Q: What does EAM (force field) give for NiPd3 (Pm-3m)?
A: The volume is 14.0 Å3/atom.

When SnSe (Fm-3m) is measured, the volume is 27.27 Å³/atom (diffraction).
Q: What does SCAN give for rock-salt tin selenide (Fm-3m)?
A: The volume is 27.3 Å3/atom.

Q: What does DFT-PBE give for AgW<sub>3</sub> (P2/m) (under uniaxial strain of -1% in the [010] direction)?
A: The volume is 16.4 Å3/atom.

Task: estimate the DFT-PBE result for GeN<sub>4</sub>Si<sub>2</sub> (Cc) (under uniaxial strain of -0.5% in the [010] direction).
Answer: volume 10.3 Å3/atom

Q: What does DFT-PBEsol give for aluminum titanate (Al<sub>2</sub>TiO<sub>5</sub>) (Cmc2<sub>1</sub>) (under uniaxial strain of +3% in the [010] direction)?
A: The volume is 10.4 Å3/atom.

Q: What does DFT-PBEsol give for InPPt<sub>2</sub>Y (P4/nmm)?
A: The volume is 19.1 Å3/atom.

Q: What does PET-OMat-S (machine-learned potential) give for TiCrSe2 (P-3m1)?
A: The volume is 17.9 Å3/atom.

Task: estimate the DFT-PBE result for ordered Ta<sub>0.25</sub>Nb<sub>0.75</sub>N (Pmm2) ((001)-plane biaxial strain: -2%).
Answer: volume 10.4 Å3/atom

As measured, YS (Fm-3m) at ambient pressure has a volume of 20.65 Å³/atom (diffraction).
Q: What does WC give for NaCl-type yttrium monosulfide (P = 3 GPa)?
A: The volume is 19.9 Å3/atom.

Q: What does DFT-PBE give for Ni4AgCuSn2 (Pm)?
A: The volume is 14.3 Å3/atom.

Q: What does DFT-PBE give for NiAu (R-3m) (-1% biaxial strain in the (0001) plane)?
A: The volume is 14.5 Å3/atom.

As measured, YPO4 (I41/amd) has a volume of 11.87 Å³/atom (diffraction).
Q: What does MACE-MPA-0+D3(BJ) (machine-learned potential) give for xenotime YPO4 (I41/amd)?
A: The volume is 12.1 Å3/atom.

Q: What does DFT-r2SCAN give for K4PtPd (R-3m)?
A: The volume is 37.2 Å3/atom.

Task: estimate the PET-OMat-S (machine-learned potential) result for ordered Sn<sub>0.5</sub>Ge<sub>2.5</sub>N<sub>4</sub> (R-3m).
Answer: volume 10.8 Å3/atom

Q: What does DFT-PBE give for ordered Cd<sub>0.25</sub>Zn<sub>0.75</sub>O (Amm2)?
A: The volume is 13.5 Å3/atom.

Q: What does PET-OMAD-S (machine-learned potential) give for ordered Ga<sub>0.25</sub>Al<sub>0.75</sub>As<sub>0.75</sub>Sb<sub>0.25</sub> (Cm)?
A: The volume is 24.2 Å3/atom.

Q: What does SevenNet-0 (machine-learned potential) give for CO<sub>4</sub>Ti (Cmmm)?
A: The volume is 8.4 Å3/atom.

Q: What does PBE+D3 give for BiSbTe<sub>3</sub> (R3m) (under uniaxial strain of +1.5% in the [1-100] direction)?
A: The volume is 33.4 Å3/atom.

Q: What does DFT-PBEsol give for ordered ZnSe<sub>0.25</sub>Te<sub>0.75</sub> (P-4m2)?
A: The volume is 26.5 Å3/atom.

Task: estimate the DFT-PBE result for ordered Zr<sub>0.5</sub>Ti<sub>0.5</sub>O<sub>2</sub> (P-4m2).
Answer: volume 10.9 Å3/atom

Q: What does PBE+D3(BJ) give for SrHgPBr (Pmm2) (+2% uniaxial strain along [010])?
A: The volume is 29.8 Å3/atom.

Q: What does PBE+U give for Fe<sub>3</sub>MnO<sub>8</sub>Tl<sub>4</sub> (C2/m)?
A: The volume is 14.9 Å3/atom.

In the lab, ZnSO4 (Pnma) shows a volume of 11.48 Å³/atom (diffraction).
Q: What does PBEsol+U give for zinc sulfate (ZnSO<sub>4</sub>) (F-43m)?
A: The volume is 18.4 Å3/atom.

Q: What does PET-OMAD-S (machine-learned potential) give for Bi<sub>2</sub>GaTl (P4/mmm) ((001)-plane biaxial strain: -1%)?
A: The volume is 27.6 Å3/atom.

Experimentally, Cu (Fm-3m) has a volume of 11.50 Å³/atom (diffraction).
Q: What does TPSS give for copper (Cu)?
A: The volume is 11.5 Å3/atom.

Task: estimate the DFT-PBE result for ordered Ge<sub>0.3</sub>Si<sub>0.7</sub> (R3m).
Answer: volume 21.4 Å3/atom

Task: estimate the PET-MAD-S 1.6+D3(BJ) (machine-learned potential) result for ordered In<sub>0.5</sub>Ga<sub>1.5</sub>O<sub>3</sub> (R3) (under uniaxial strain of -2.25% in the [0001] direction).
Answer: volume 10.1 Å3/atom

Task: estimate the PET-OMat-S (machine-learned potential) result for Ba<sub>2</sub>O<sub>6</sub>SnZr (P4/mmm) (under uniaxial strain of -2% in the [001] direction).
Answer: volume 14.8 Å3/atom

Q: What does EAM (force field) give for NiAl4 (C2/m) (at 10 GPa)?
A: The volume is 13.4 Å3/atom.

Q: What does DFT-PBEsol give for CoNb<sub>2</sub>NiSi<sub>2</sub> (R-3m)?
A: The volume is 15.1 Å3/atom.

Task: estimate the DFT-PBE result for NbSi<sub>2</sub>Zr (Pmmm) (P = 7.5 GPa).
Answer: volume 16.1 Å3/atom

Task: estimate the DFT-PBEsol result for BaFe<sub>2</sub>I<sub>2</sub>P<sub>2</sub> (Immm) (remark: doubtful: the cells may differ in a second way, such as a distortion that only some of them made, so their differences needn't come from the stated change).
Answer: volume 26.2 Å3/atom